{"formula": "Zr3Ga2", "sg": "P4/mbm", "case": "(100) surface, 10.9 Å film", "xc": "DFT-r2SCAN", "workfunction [eV]": 3.74}
{"formula": "Ta3Se4S2", "case": "atomically thin sheet", "xc": "DFT-PBEsol", "workfunction [eV]": 4.85}
{"formula": "VMoO2", "sg": "P-3m1", "case": "(10-10) surface, 9.5 Å film", "xc": "DFT-PBE", "remark": "doubtful: the cells may differ in a second way, such as a distortion that only some of them made, so their differences needn't come from the stated change", "workfunction [eV]": 4.02}
{"formula": "FeB-type HfSi", "case": "(100) face, 13.8 Å slab", "xc": "r2SCAN+rVV10", "workfunction [eV]": 2.80}
{"formula": "TiGe", "sg": "No. 194", "case": "(0001) face, 15.2 Å slab", "xc": "DFT-PBE", "workfunction [eV]": 4.57}
{"formula": "MoRu", "sg": "No. 221", "case": "(110) face, 13.2 Å slab", "xc": "DFT-PBEsol", "workfunction [eV]": 4.81}
{"formula": "NiSi", "case": "slab model of the (001) surface, thickness ≈ 14 Å, Pd substituted for the outermost Ni", "xc": "DFT-r2SCAN", "workfunction [eV]": 4.67}
{"formula": "Cu", "case": "slab model of the (001) surface, thickness ≈ 11 Å, Pt substituted for the outermost Cu", "xc": "optB86b-vdW", "workfunction [eV]": 5.87}
{"formula": "Pb6S3Se2Te", "sg": "No. 12", "case": "(100) face, 6.4 Å slab", "xc": "DFT-PBEsol", "remark": "doubtful", "workfunction [eV]": 4.31}
{"formula": "TiIrO4", "sg": "P21/c", "case": "(010) surface, 6.9 Å film", "xc": "PW91", "workfunction [eV]": 6.49}
{"formula": "CrFeSb2", "sg": "No. 164", "case": "(10-10) face, 10.2 Å slab", "xc": "DFT-PBEsol", "workfunction [eV]": 4.58}
{"formula": "B27 TiSi", "case": "(100) face, 6.5 Å slab", "xc": "rVV10", "workfunction [eV]": 3.23}
{"formula": "ZnAl2", "sg": "P-3m1", "case": "(10-10) surface, 7.3 Å film", "xc": "DFT-PBE", "workfunction [eV]": 3.90}
{"formula": "In2PSb", "case": "slab model of the (11-20) surface, ≈8-Å-thick layer, indices in the ordered crystal's lattice basis", "xc": "DFT-PBE", "workfunction [eV]": 4.09}
{"formula": "PtTe", "sg": "No. 166", "case": "(11-20) face, 5.9 Å slab", "xc": "vdW-DF-C09", "workfunction [eV]": 4.62}
{"formula": "MoPI", "sg": "P63mc", "case": "sheet, 1 layer", "xc": "DFT-r2SCAN", "remark": "doubtful", "workfunction [eV]": 4.94}
{"formula": "BaFe2S4", "sg": "No. 87", "case": "(100) face, 3.6 Å slab", "xc": "DFT (LDA)", "remark": "doubtful", "workfunction [eV]": 4.51}
{"formula": "CoNiSi4", "sg": "No. 166", "case": "(11-20) face, 3.8 Å slab", "xc": "DFT-PBE", "workfunction [eV]": 4.61}
{"formula": "SnTe5", "case": "atomically thin sheet", "xc": "DFT-HSE06", "remark": "doubtful: this k-mesh is coarse for a metal", "workfunction [eV]": 4.88}
{"formula": "CaMg", "case": "(11-20) film, about 7 Å thick ({110} on the underlying cubic axes), with Li for the outermost Ca", "xc": "DFT-PBE", "workfunction [eV]": 3.25}
{"formula": "ZrMoN2", "sg": "No. 187", "case": "(11-20) face, 6.0 Å slab", "xc": "DFT (LDA)", "workfunction [eV]": 3.99}
{"formula": "α-Ti3O5", "case": "(001) face, 14.9 Å slab", "xc": "DFT-r2SCAN", "remark": "doubtful", "workfunction [eV]": 3.08}
{"formula": "MnS2", "sg": "No. 205", "case": "(001) face, 5.5 Å slab", "xc": "DFT (LDA)", "remark": "doubtful", "workfunction [eV]": 4.55}
{"formula": "PdTaNbSe6", "sg": "No. 8", "case": "atomically thin sheet, thickness 1 layer", "xc": "rVV10", "workfunction [eV]": 5.27}
{"formula": "WTe2", "case": "atomically thin sheet", "xc": "DFT-r2SCAN", "workfunction [eV]": 4.61}
{"formula": "HfVO4", "sg": "No. 113", "case": "(100) face, 7.0 Å slab", "xc": "DFT-PBEsol", "workfunction [eV]": 4.76}
{"formula": "TiNiGe2", "sg": "No. 31", "case": "(100) face, 5.8 Å slab", "xc": "DFT-PBEsol", "workfunction [eV]": 4.52}
{"formula": "Sc2Al", "sg": "No. 194", "case": "(10-10) face, 12.6 Å slab", "xc": "DFT-r2SCAN", "workfunction [eV]": 3.69}
{"formula": "YCl", "case": "atomically thin sheet", "xc": "DFT-r2SCAN", "workfunction [eV]": 4.63}
{"formula": "GaAl2N2As", "sg": "No. 119", "case": "(100) face, 10.1 Å slab", "xc": "DFT-PBEsol", "workfunction [eV]": 3.70}
{"formula": "graphite (C)", "sg": "P63/mmc", "case": "sheet, 2 layers", "xc": "DFT (LDA)", "workfunction [eV]": 4.52, "measured": "C (graphene monolayer, P63/mmc): work function = 4.47 eV (monolayer, UPS)"}
{"formula": "ZrVP", "sg": "No. 62", "case": "(100) face, 13.1 Å slab", "xc": "DFT-PBEsol", "workfunction [eV]": 4.61}